First-principles data

We ran PBEsol on HfMoN₂ in No. 164 and found that its D(E) averaged from about 0.2 eV below to about 0.2 eV above EF is 0.284 states/eV per atom.
When Mg₃Co₅O₈ in No. 156 is calculated with MACE-MPA-0 (machine-learned potential) (remark: not the ground state), the volume per atom is 12.3 A^3/atom.
When MgSnAs₂ in No. 160 (-1.5% [0001] uniaxial strain) is calculated with PBE, the volume per atom is 28.4 A^3/atom.
We ran PBEsol on ordered ZrGe₀.₅Si₀.₅O₄ in No. 82 (-1.2% [001] uniaxial strain) and found that its energy difference ΔE with respect to the unstrained lattice is 1.351 meV atom⁻¹ and its applied uniaxial stress (σ > 0 for tension) is -3.277 GPa.
We ran rev-vdW-DF2 on NbMoSe3S in P3m1 and found that its frequency of the lowest Γ-point optical mode (negative values denote imaginary frequencies) is 22.98 cm⁻¹.
We ran PBE on Nb₂MnFe₃Si₃ in No. 46 and found that its lattice parameter a is 6.553 Å, its cell length b is 11.21 Å and its c-axis lattice parameter is 6.461 Å.
When Fe₄P in No. 221 is calculated with PBEsol, the formation energy per atom is 0.46 eV/atom.
We ran LDA on CdPbSe₂ in No. 99 (remark: without LO-TO splitting) and found that its highest Γ-point phonon frequency is 203 cm⁻¹.
We ran PBE+U on CaCo₃Pt₄O₁₂ in No. 204 and found that its net magnetization is 0.45 μ_B/atom.
When a sheet of HfZrS4 (+3% biaxial strain in its plane) is calculated with PW91, the ionization potential (IP) is 6.66 eV.
When Cr₃FeSi₄ in No. 146 is calculated with PBE, the formation energy per atom is -0.34 eV/atom.
We ran rigid-ion Morse (force field) on NiAs-type BaO (-0.8% [11̄00] uniaxial strain) and found that its volume per atom is 20.8 A^3/atom.
When AlBN₂ in No. 187 is calculated with HSE06, the calculated band-gap energy is 4.33 eV.
We ran GW (G₀W₀@PBE) on Cd₃SeTe₂ in No. 119 and found that its calculated smallest valence-to-conduction band gap at the same k-point is 1.138 eV.
When HfW₂Mo₃N₆ in No. 164 (+1.5% isotropic strain within the (112̄0) plane) is calculated with PBEsol, the lattice parameter a is 2.885 Å, the c-axis lattice parameter is 17.41 Å, the theoretical density is 12.31 g/cc, the mean nearest-neighbour distance is 2.182 Å, the min. N–1NN distance is 2.166 Å and the longest N bond length in the first coordination shell is 2.271 Å.
We ran r²SCAN on TaSiC₂ in No. 186 and found that its formation energy per atom is -0.01 eV/atom.
We ran PBEsol on a free-standing 2D crystal of TaSnTe₄ (biaxial strain ε∥ = +2%) and found that its work function φ is 5.08 eV.
We ran r²SCAN on MgNi2Sn in Fm-3m and found that its D(E) averaged from about 0.2 eV below to about 0.2 eV above EF is 0.483 states/eV per atom, its average electron speed at the Fermi level is 6.684 10⁵ m/s, its Voigt–Reuss–Hill shear modulus is 54.76 GPa, its Hill-averaged Young's modulus is 144.0 GPa, its C11 is 165.5 GPa and its C12 is 112.0 GPa.
When WReS₃Te in No. 156 is calculated with r2SCAN+rVV10, the net magnetization is 0.12 μ_B/atom.
When Ti₈C₅ in No. 166 (-3.6% isotropic strain within the (0001) plane) is calculated with LDA, the D(E) averaged from about 0.4 eV below to about 0.4 eV above EF is 0.494 states/eV per atom, the energy difference ΔE with respect to the unstrained lattice is 47.34 meV atom⁻¹ and the half-trace of the in-plane stress tensor (compression negative) is -18.75 GPa.
We ran vdW-DF on ordered Ba₀.₅Sr₀.₅TiO₃ in No. 123 and found that its effective mass of electrons is 0.59 m_0.
We ran r²SCAN on LiF and found that its volume per atom is 7.9 A^3/atom. When LiF (Fm-3m) is measured, the volume is 8.17 Å³/atom (diffraction).
We ran CHGNet 0.3.0 (machine-learned potential) on LaSb2 in Cmcm (+1% biaxial strain in the (001) plane) (remark: doubtful: it relaxed to a cell whose proportions differ from the given one's by over 8%) and found that its energy difference ΔE with respect to the unstrained lattice is 1.121 meV atom⁻¹ and its half-trace of the in-plane stress tensor (compression negative) is 0.593 GPa.
When YGa₂AlN₄ in No. 6 (-0.8% isotropic strain within the (001) plane) is calculated with PET-OMat-S (machine-learned potential), the volume per atom is 12.9 A^3/atom.